DFT results

Crystal  Space group  Case  measured  Theory  Atomic volume [Å³/atom]
TiSiC2  R3m  -  -  AM05  11.6
K4P3I3  Cm  -  -  rev-vdW-DF2  43.6
Ni2Pt3Fe  Pmmm  -  -  EAM (force field)  12.7
antimony telluride  R-3m  -  volume 31.97 Å³/atom (302 K, diffraction)  PBE+D3  33.2
CoMnP  P-62m  -  CoMnP (Pnma): volume 11.64 Å³/atom (diffraction)  MACE-MPA-0 (machine-learned potential)  11.2
ordered Cd0.5Mg0.5Te  P3m1  biaxially strained by +1.6% in the (0001) plane  -  PET-MAD-S 1.6 (machine-learned potential)  35.2
Y2MoCrO7  Imma  -  -  PBE+U  12.2
8H-ZnS  P63mc  +1.6% biaxial strain in the (0001) plane  unstrained ZnS (8-layer polytype, P63mc): volume 19.71 Å³/atom (diffraction)  PET-OMAD-S (machine-learned potential)  19.7
W2CrNaO8  P2/c  -  -  PBE+U  12.3
ordered Al0.6In0.4N  R-3m  -  -  r2SCAN meta-GGA  10.0
PtIrTaW  Pmm2  at 8 GPa  -  DFT (PBEsol)  14.9
Sr2PbSn3O9  P4/mmm  at 4.5 GPa  -  r2SCAN meta-GGA  13.2